Simulation summary

NaBeSb (P4/nmm) / TASK / CBM effective mass: 0.30 m_e
Sc$_{4}$GaSeS$_{2}$ (P2/m) / DFT (PBEsol) / V/N: 18 Å³/atom
Na$_{2}$La$_{2}$SbCl$_{5}$ (I4/mmm) / GW (G0W0@HSE06) / calculated direct band gap: 0.856 eV
VAu$_{2}$ (P6/mmm) / DFT (PBEsol) (remark: not the ground state; doubtful) / V/N: 16 Å³/atom; vs lab value: VAu2 (Cmcm): volume 15.93 Å³/atom (diffraction)
KIrO$_{2}$ (P$\bar{3}$m1) / r2SCAN meta-GGA / stiffness matrix element C13: 42.27 GPa / stiffness matrix element C33: 246.8 GPa / stiffness matrix element C44: 25.74 GPa / ν$_{H}$: 0.309 / longitudinal acoustic velocity (polycrystalline average): 4.889 km s⁻¹ / aggregate shear-wave velocity V$_{S}$: 2.568 km s⁻¹
LiTiCoSn (F$\bar{4}$3m) / DFT (PBEsol) / calculated density: 7.047 g/cm³ / average nearest-neighbor distance: 2.610 Å / unit-cell parameter a: 6.029 Å / average Co-site bond length (8 nearest neighbors): 2.610 Å
ordered MgHfPt$_{2}$Sb$_{0.5}$As$_{1.5}$ (C2), under biaxial strain of -2.4% in the (001) plane / r2SCAN meta-GGA / strain energy per atom: 15.10 meV atom⁻¹ / average of the two in-plane principal stresses (tension taken as positive): -5.386 GPa
Ni3Cu2Ga (Cmmm), +3% uniaxial strain along [001] / MS2 / calculated E$_{gap}$: 0.0 eV